{"compound": "ordered Al₀.₂₅In₀.₇₅S₂", "space_group": "Cm, No. 8", "method": "optPBE-vdW", "conduction-band effective mass [m_0]": 0.24}
{"compound": "Hg2 Mg2 Se1 Te3", "space_group": "Cm, No. 8", "method": "optB86b-vdW", "remark": "doubtful: it includes the strain energy of another functional's geometry", "formation energy [eV per atom]": -0.53}
{"compound": "LaPtNiSi", "space_group": "R3m", "method": "r2SCAN+rVV10", "formation energy [eV per atom]": -0.88}
{"compound": "CoAg7", "space_group": "I4/mmm", "method": "MACE-MPA-0 (machine-learned potential)", "remark": "not the ground state", "B_0 [GPa]": 89}
{"compound": "Hf3MoAl2", "space_group": "P-3m1", "method": "DFT (PBEsol)", "elastic modulus C44 [GPa]": 55.91, "ν_VRH": 0.308, "longitudinal sound velocity v_l (polycrystalline) [km/s]": 4.634, "polycrystalline shear wave velocity [km/s]": 2.441, "Debye temperature from elastic constants [K]": 309.4}
{"compound": "V2H", "space_group": "I41/amd", "method": "SG4", "formation energy [eV per atom]": -0.19}
{"compound": "Ag1 Sb1 Te1", "space_group": "C2/c, No. 15", "method": "revTPSS", "remark": "doubtful: it includes the strain energy of another functional's geometry", "formation energy [eV per atom]": 0.03}
{"compound": "Au3 Ba1 Si1", "space_group": "Pm3̄m, No. 221", "method": "DFT (r2SCAN)", "ρ [g cm⁻³]": 10.31, "mean nearest-neighbour distance [Å]": 2.684, "unit cell dimension a [Å]": 4.957, "closest interatomic contact involving gold [Å]": 2.478}
{"compound": "ZrGe5O3", "space_group": "P31m", "method": "hybrid DFT (HSE06)", "formation energy [eV per atom]": -0.55}
{"compound": "Mo1 Zr4", "space_group": "C2/m, No. 12", "method": "SOGGA", "N(E) within ~0.2 eV of E_F [states/eV per atom]": 1.146}
{"compound": "Mg6 S8 Sn1", "space_group": "Fm3̄m, No. 225", "method": "DFT (r2SCAN)", "ρ [g cm⁻³]": 3.041, "mean nearest-neighbour distance [Å]": 2.582, "unit cell dimension a [Å]": 10.44, "mean Mg-site bond distance (CN = 6) [Å]": 2.611}
{"compound": "Pb3Hg3Se5Te", "space_group": "P3m1", "method": "DFT (r2SCAN)", "formation energy [eV per atom]": -0.32}
{"compound": "ordered Sn₀.₄Si₀.₂Ge₀.₄", "space_group": "R3m, No. 160", "system": "under an applied pressure of 2 GPa", "method": "HISS", "calculated electronic band gap [eV]": 0.00}
{"compound": "Al1 As2 In5 P4", "space_group": "P3m1, No. 156", "method": "evGW0@r2SCAN", "calculated minimum direct band gap [eV]": 1.260}
{"compound": "tetragonal BaO2", "space_group": "I4/mmm", "method": "DFT (PBEsol)", "min. optical phonon freq. at Γ (imag. as negative) [cm-1]": 162.8}
{"compound": "TiV2Ga3", "space_group": "Cmmm", "method": "DFT (LDA)", "min. optical phonon freq. at Γ (imag. as negative) [cm-1]": 173.4}
{"compound": "Mg2Zn2S2SeTe", "space_group": "Pm", "method": "HISS", "remark": "doubtful: it includes the strain energy of another functional's geometry", "energy of mixing ΔE_mix (reference states: Zn₄S₂SeTe and Mg₄S₂SeTe, both in space group Pm) [meV/atom]": -4.625}
{"compound": "Mg1 N2 Si1", "space_group": "I4̄2d, No. 122", "system": "under an applied pressure of 15 GPa", "method": "DFT (r2SCAN)", "static k value": 8.0, "expt.": "Mg1 N2 Si1 (Pna21) at ambient pressure: static permittivity = 9.5 (powder)"}
{"compound": "Ca1 F4 Hg1", "space_group": "P4/mmm, No. 123", "method": "r2SCAN+D3(BJ)", "threshold energy for strong absorption (10 per micrometer) [eV]": 4.594, "power reflection coefficient at 589 nm [%]": 6.074, "real refractive index (589 nm)": 1.654, "k (589 nm)": 0.000, "real refractive index (193 nm)": 1.659, "k (193 nm)": 0.369}
{"compound": "Ca3PbF8", "space_group": "Pm-3m", "method": "hybrid DFT (HSE06)", "max. Γ phonon freq. (computed cell) [cm-1]": 393.9, "energy of mixing ΔE_mix (reference states: CaF₂ and PbF₂, both in space group Fm3̄m) [meV/atom]": 19.67}
{"compound": "zircon (ZrSiO₄)", "method": "MS1", "volume per atom [Å3/atom]": 11.0, "expt.": "volume = 10.94 Å³/atom (diffraction)"}
{"compound": "CdHg4Se2Te3", "space_group": "I-4m2", "method": "DFT (PBEsol)", "remark": "without LO-TO splitting", "maximum zone-center phonon frequency (no LO-TO splitting) [cm-1]": 156}
{"compound": "ordered PtI₀.₅Br₁.₅", "space_group": "P1, No. 1", "method": "r2SCAN+SOC", "remark": "doubtful: it includes the strain energy of another functional's geometry", "energy of mixing ΔE_mix (reference states: PtI₂ and PtBr₂, both in space group P21/c) [meV/atom]": 5.118}
{"compound": "Bi1 Ir1 O6 Pb2", "space_group": "R3̄, No. 148", "method": "DFT (PBEsol)", "min. optical phonon freq. at Γ (imag. as negative) [cm-1]": 82.16}